1. ordered GaP0.5As0.5 [R-3m]: GFN1-xTB (tight binding) volume 19.0 Å³/atom
2. LaZn3 [Pm-3m]: rev-vdW-DF2 volume 21.9 Å³/atom
3. CsAu [Pm-3m]: LDA+SOC volume 33.1 Å³/atom; vs measured: volume = 38.71 Å³/atom (diffraction)
4. clausthalite (PbSe), under 4 GPa: GGA-PBE volume 27.9 Å³/atom; vs measured: PbSe (Fm-3m) at ambient pressure: volume = 28.45 Å³/atom (120 K, diffraction)
5. LaAl2Ge2 [P-3m1], uniaxial strain ε = -2% along [0001]: GGA-PBE volume 22.9 Å³/atom; vs measured: unstrained LaAl2Ge2 (P-3m1): volume = 22.43 Å³/atom (diffraction)
6. MgSb2 [I4/mcm]: r²SCAN volume 25.5 Å³/atom
7. YLiGe [P63mc]: GGA-PBE volume 20.2 Å³/atom
8. NiCu2Al [F-43m]: GGA-PBEsol volume 11.5 Å³/atom
9. Hf2ZrCN2 [P3m1]: GGA-PBEsol volume 11.9 Å³/atom
10. Au [Fm-3m], at 6 GPa: MS2 volume 16.4 Å³/atom; vs measured: Au (Fm-3m) at ambient pressure: volume = 16.88 Å³/atom (293 K, diffraction)
11. alpha-GeTe, biaxially strained by +1.6% in the (0001) plane: SCAN volume 26.9 Å³/atom; vs measured: unstrained GeTe (Fm-3m): volume = 27.27 Å³/atom (diffraction)
12. Ca2MgC3N6 [C2/m]: GGA-PBEsol volume 13.0 Å³/atom
13. D022 TiAl3: MACE-MPA-0 (machine-learned potential) volume 15.6 Å³/atom
14. ordered Ge0.125Si0.875 [I-42m]: GFN1-xTB (tight binding) volume 22.3 Å³/atom
15. TiWRhCu [P4mm]: r²SCAN volume 14.3 Å³/atom
16. Zr2TiN [P6_3/mmc]: PET-MAD-S 1.6 (machine-learned potential) volume 17.0 Å³/atom
17. antifluorite Li2S [Fm-3m]: GGA-PBE volume 15.5 Å³/atom; vs measured: volume = 15.62 Å³/atom (diffraction)
18. rock-salt ScP [Fm-3m]: GGA-PBE volume 18.7 Å³/atom; vs measured: volume = 18.74 Å³/atom (diffraction)
19. half-Heusler LiGaSi: GGA-PBEsol volume 17.0 Å³/atom; vs measured: volume = 18.83 Å³/atom (diffraction)
20. W7Ti [P-4m2]: GGA-PBEsol volume 15.9 Å³/atom
21. fluorite CdF2 [Fm-3m], under 3 GPa: PET-OMAD-S+D3(BJ) (machine-learned potential) volume 12.5 Å³/atom; vs measured: CdF2 (Fm-3m) at ambient pressure: volume = 13.03 Å³/atom (diffraction)
22. rock-salt TiN [Fm-3m], +1.6% uniaxial strain along [111]: r²SCAN volume 9.6 Å³/atom; vs measured: unstrained TiN (Fm-3m): volume = 9.51 Å³/atom (diffraction)
23. Cu [Fm-3m], +0.8% biaxial strain in the (001) plane: RPBE volume 12.5 Å³/atom; vs measured: unstrained Cu (Fm-3m): volume = 11.79 Å³/atom (293 K, diffraction)
24. Li2O [Fm-3m], -1% biaxial strain in the (001) plane: LDA volume 7.8 Å³/atom; vs measured: unstrained Li2O (Fm-3m): volume = 8.22 Å³/atom (diffraction)
25. Ba2BeN2 [I4/mmm]: GGA-PBEsol volume 20.0 Å³/atom
26. ordered Si0.5Sn0.5 [P6_3mc], biaxially strained by +0.75% in the (0001) plane: GGA-PBEsol volume 27.2 Å³/atom
27. LaYRu6B4 [P6/mmm]: GGA-PBEsol volume 13.1 Å³/atom
28. NaNGeO [R3m]: GGA-PBEsol volume 17.5 Å³/atom
29. ScIrSi3 [I4mm]: PET-MAD-S 1.6 (machine-learned potential) volume 16.1 Å³/atom
30. 2H-SnS2, under 0.5 GPa: PBE+D3(BJ) volume 22.1 Å³/atom
31. LaPb3 [Pm-3m]: PBE+D3(BJ) volume 29.7 Å³/atom; vs measured: volume = 30.16 Å³/atom (diffraction)
32. L12 LuPt3 [Pm-3m]: optB86b-vdW volume 16.7 Å³/atom; vs measured: volume = 16.33 Å³/atom (diffraction)